First-principles data

formula	space group	system	experiment	functional	remark	result
ordered CdSe0.75Te0.25	Cm, #8	shear strain of +1.12% between the [010] and [100] directions	-	SCAN	-	calculated lowest direct band-gap energy E_dir 0.678 eV
ZnHg2CdTe4	Pmm2, #25	-	-	PBE	without LO-TO splitting	ω_max(Γ) 160 cm-1
zinc-blende AlAs	F-43m	-4.5% biaxial strain in the (001) plane	-	PBEsol	-	total energy per atom referenced to zero strain 34.37 meV/atom; average in-plane normal stress (+ tensile, − compressive) -5.607 GPa
LiNaTe	P4/nmm, #129	-	LiNaTe (Pnma): volume 25.07 Å³/atom (diffraction)	PBE	-	volume 25.3 Å³ per atom